DFT results

compound; space group; case; experiment; method; remark; result
Ba1 Ca1 O6 Pb1 Zr1; Cm; superlattice, 1/1 stacking; -; GGA-PBEsol; -; electron effective mass 0.42 mₑ
Ge1 Nb1 Pt1; Pnma; -; -; optB88-vdW; -; near-Fermi-level density of states (DOS, window half-width ≈ 0.4 eV) 0.607 states/eV per atom
YCu3P2; P-3m1; -; -; DFT-LDA; -; cell volume per atom 14 Å³/atom
La1 Os4 Y1; F4̄3m; superlattice, 1/1 stacking; -; v2-sregTM; -; near-Fermi-level density of states (DOS, window half-width ≈ 0.4 eV) 1.084 states/eV per atom
Ge1 Po1 S1; P2₁/m; -; -; rev-vdW-DF2; -; average distance from S to its 2 nearest neighbors 2.476 angstrom
Ti2Pb; Cmcm; -; -; rev-vdW-DF2; doubtful: it includes the strain energy of another functional's geometry; formation enthalpy -0.1 eV atom⁻¹
Co1 Fe4 Ni1 Pt6; P4/mmm; superlattice, 1/1 stacking; -; AM05; -; "near-Fermi-level density of states (DOS, window half-width ≈ 0.4 eV) 1.061 states/eV per atom; degree of spin polarisation around EF -40.69 %; largest on-site spin moment 2.901 μB"
O4 Sn1 Zr1; P4̄2₁m; superlattice, 2/2 stacking; -; MACE-MPA-0 (machine-learned potential); -; cell volume per atom 13 Å³/atom
Nb5 Pd1; P4/mmm; -; -; SCAN; -; near-Fermi-level density of states (DOS, window half-width ≈ 0.4 eV) 0.992 states/eV per atom
Mn1 Nb5; Cmmm; -; -; SevenNet-l3i5 (machine-learned potential); -; cell volume per atom 17 Å³/atom
Cu1 O2 Sr1; Cmcm; -; band gap 1.42 eV (single crystal, 300 K, polarized absorption); r2SCAN+rVV10; -; computed energy gap 0.0 eV
Li1 Ni3; Pm3̄m; -; -; MACE-MPA-0 (machine-learned potential); -; "G_VRH 51.89 GPa; Hill-averaged Young's modulus 137.5 GPa; C11 160.6 GPa; C12 115.7 GPa; C44 89.92 GPa; maximum zone-centre phonon frequency ω_max of the modelled cell 469.3 cm-1"
antiperovskite Sr₃SnO; -; -; -; DFT-LDA; -; formation enthalpy -1.9 eV atom⁻¹
Ag1 Au1 In4; P3̄m1; superlattice, 2/2 stacking; -; r2SCAN meta-GGA; -; formation enthalpy -0.1 eV atom⁻¹
Bi2 Ni1 Sn1; P3m1; -; -; GGA-PBEsol; -; near-Fermi-level density of states (DOS, window half-width ≈ 0.4 eV) 0.591 states/eV per atom
Co2 Pt2 Sn1 U1; Imm2; superlattice, 1/1 stacking; -; GGA-PBEsol; doubtful; magnetic moment per atom 0.1 μB per atom
Ni1 Si2; Fm3̄m; -; -; DFT-LDA; -; "Voigt-Reuss-Hill Poisson ratio ν_VRH 0.347; longitudinal wave speed cL in a polycrystal 6.914 km/s; aggregate shear-wave velocity VS 3.349 km/s; elastic Debye temperature θD 478.8 K"
Hg5 S1 Se1 Te4 Zn1; P3m1; superlattice, 2/2 stacking; -; r2SCAN meta-GGA; -; "density 7.368 g/cm3; mean distance to the closest neighbouring atom 2.677 angstrom; unit-cell edge length a 4.479 angstrom; lattice parameter c 43.85 angstrom; ⟨dNN⟩ for S 2.434 angstrom; ⟨dNN⟩ for Se 2.552 angstrom"
full-Heusler MnCo₂Si; -; -; saturation moment per atom 1.25 μB (L2_1 Heusler); HSE06 hybrid DFT; -; magnetic moment per atom 1.3 μB per atom
Mo1 S2 Se1 Te1 Ti1; P3m1; superlattice, 1/1 stacking; -; rVV10; -; near-Fermi-level density of states (DOS, window half-width ≈ 0.4 eV) 0.390 states/eV per atom
S2 Sb2 Te1; -; atomically thin sheet; -; PET-OMAD-S+D3(BJ) (machine-learned potential); -; formation enthalpy -0.1 eV atom⁻¹
Bi1 Te1 U1; P4/nmm; -; -; PBEsol+SOC; -; "near-Fermi-level density of states (DOS, window half-width ≈ 0.4 eV) 1.939 states/eV per atom; largest on-site spin moment 2.068 μB; largest orbital moment magnitude on any atom 2.879 μB"
Ga1 Pd4 Zn1 Zr2; P3̄m1; superlattice, 1/1 stacking; -; r2SCAN meta-GGA; -; formation enthalpy -0.7 eV atom⁻¹
Hf1 N1 Ti2; Cmc2₁; -; -; r2SCAN meta-GGA; -; cell volume per atom 15 Å³/atom